Simulation summary

compound & space group & system & functional & remark & result & experiment \\
\hline
moganite (SiO₂) & No. 15 & (010)-plane biaxial strain: -0.8% & non-SCC DFTB (tight binding) & - & atomic volume 12.3 Å^3/atom & unstrained SiO2 (C2/c): volume = 12.67 Å³/atom (298 K, diffraction) \\
C₂H₄N₂S₂ & No. 14 & under 2 GPa pressure & HSE06+D3(BJ) & - & softest optical mode frequency at q = 0 (negative if unstable) 76.53 1/cm & - \\
ZrHg₂Sb & No. 119 & - & WC+SOC & - & N(E) within ~0.2 eV of E_F 0.562 states/eV per atom; mean Fermi velocity ⟨v_F⟩ 4.048 10⁵ m/s & - \\
MnCu₁₄Al & No. 123 & - & r2SCAN & - & ρ_calc 8.521 g/cm³; average nearest-neighbor distance 2.534 Å; a-axis lattice constant 5.125 Å; lattice parameter c 7.209 Å; mean bond length between the Al site and its 12 nearest neighbours 2.572 Å & - \\
CdAsP & No. 5 & - & PBEsol & - & enthalpy of formation 0.11 eV atom⁻¹ & - \\
CoNi₂In₃ & No. 123 & - & r2SCAN & - & bulk modulus K 126 GPa & - \\
B₂PAs & No. 156 & (0001)-plane biaxial strain: -2.4% & PBEsol & - & atomic volume 12.0 Å^3/atom & - \\
Fe₆In₂SnPb₃ & No. 44 & under 9 GPa pressure & PBEsol & not the ground state; doubtful: the average over energy may be far from the value at the Fermi level itself, and can even change the other way & N(E) within ~0.4 eV of E_F 0.699 states/eV per atom & - \\
C₈H₇NO₂ & No. 4 & - & CAM-B3LYP & - & calculated bandgap 6.17 eV & - \\
PbSiO₃ & No. 221 & - & HSE06 & - & ρ_calc 9.277 g/cm³; average nearest-neighbor distance 2.004 Å; a-axis lattice constant 3.701 Å; mean bond length between the Pb site and its 12 nearest neighbours 2.617 Å & PbSiO3 (P2/c): density = 6.49 g/cm³ (crystalline) \\
CCl₃F₃Si & No. 12 & - & HSE06+D3 & - & a-axis lattice constant 11.88 Å; b-axis lattice constant 9.380 Å; lattice parameter c 6.328 Å; ρ_calc 1.917 g/cm³; average nearest-neighbor distance 1.669 Å; lattice angle β of the conventional cell 92.58 deg & a = 11.644, b = 9.383, c = 6.227 Å (single crystal, single-crystal X-ray diffraction, on the paper's own axes) \\
C₆H₆N₂O₂Te & No. 2 & (001)-plane biaxial strain: -2% & rVV10 & - & electron band mass 2.41 m0 & - \\
WZ InAs & - & - & MACE-MPA-0 (machine-learned potential) & - & enthalpy of formation -0.26 eV atom⁻¹ & InAs (F-43m): formation enthalpy = -56.8 kJ/mol (298 K) \\
Ti₄Te₅S & No. 12 & - & BEEF-vdW & doubtful: it includes the strain energy of another functional's geometry & enthalpy of formation -0.78 eV atom⁻¹ & - \\
KLiSn₄Br₁₀ & No. 97 & - & HSE06@PBE & - & calculated bandgap 3.09 eV & - \\
MoPdS₄ & No. 14 & - & LAK & - & N(E) within ~0.4 eV of E_F 0.546 states/eV per atom & - \\